| Formula | Symmetry | Case | Theory | Result | expt. |
|---|---|---|---|---|---|
| fcc Ni | - | - | GGA-PBEsol | N(E) within ~0.2 eV of EF 1.620 states/eV per atom; average electron speed at the Fermi level 2.961 10⁵ m/s; near-EF spin polarization -79.58 %; G_VRH 111.3 GPa; E_Hill 287.8 GPa; elastic tensor component C11 324.9 GPa | shear modulus 79 GPa (fcc, commercial purity), Young's modulus 199.5 GPa (soft), C11 250.8 GPa (10 MHz pulse-echo) |
| Al1 Au1 Br1 N1 | R3m, no. 160 | - | DFT-LDA | N(E) within ~0.2 eV of EF 0.450 states/eV per atom; average electron speed at the Fermi level 2.948 10⁵ m/s | - |
| SiSn | I-4m2 | - | DFT-LDA | N(E) within ~0.2 eV of EF 0.402 states/eV per atom; average electron speed at the Fermi level 12.48 10⁵ m/s | - |
| cubic perovskite BaNbO3 | Pm-3m, no. 221 | (001)-plane biaxial strain: -2% | GGA-PBE | N(E) within ~0.2 eV of EF 0.246 states/eV per atom; energy relative to the unstrained structure 13.49 meV per atom; avg. in-plane stress (+ = tension) -8.096 GPa | - |